Sc4PtNi3 (space group R-3m); MACE-MPA-0 (machine-learned potential); volume 16 Å³/atom
Rh6Al2B (space group Fm-3m); MACE-MPA-0 (machine-learned potential); volume 14 Å³/atom
rutile TiO2 (space group P42/mnm); PBEsol; volume 10 Å³/atom; vs observed: volume = 10.39 Å³/atom (300 K, diffraction)
Li4Be2SnGe (space group P-4m2); PBEsol; volume 13 Å³/atom
AlIn3Ga4P6Sb2 (space group Pm); PBEsol; volume 24 Å³/atom
Pb4SnTe5 (space group I4/mmm); PBEsol; volume 33 Å³/atom
LaYO3 (space group P-6m2); optB88-vdW; volume 21 Å³/atom
HfTiTe3 (space group P2_1/m); PET-OMat-S (machine-learned potential); volume 26 Å³/atom